{"formula": "tetragonal Mg2GaSn", "sg": "I4/mmm", "case": "in the Mg2AlSn lattice", "xc": "SCAN+rVV10", "calculated electronic band gap [eV]": 0.00}
{"formula": "Nb3Ir", "sg": "Pm-3n", "xc": "HSE", "calculated electronic band gap [eV]": 0.00, "measured": "band gap 0 eV (a metal, no gap)"}
{"formula": "wurtzite BP", "sg": "P6_3mc", "case": "-1.2% strain applied along the [0001] axis", "xc": "GGA-PBEsol", "calculated electronic band gap [eV]": 0.84, "measured": "unstrained BP (zinc blende, F-43m): band gap 2.0 eV"}
{"formula": "triclinic TlIn3H4Te4", "sg": "P1", "xc": "rVV10", "calculated electronic band gap [eV]": 0.60}
{"formula": "monoclinic Zr10AgAu", "sg": "C2/m", "xc": "HSE", "calculated electronic band gap [eV]": 0.00}
{"formula": "monoclinic Cs2LaBiS4", "sg": "P2/m", "xc": "TPSSh", "calculated electronic band gap [eV]": 2.52}
{"formula": "hexagonal NaBrF2", "sg": "P6_3/mmc", "case": "-1% strain applied along the [0001] axis", "xc": "DD-r2SCANH", "calculated electronic band gap [eV]": 5.74}
{"formula": "orthorhombic ordered Mg0.75Cd0.25F2", "sg": "Immm", "xc": "HSE", "calculated electronic band gap [eV]": 7.16}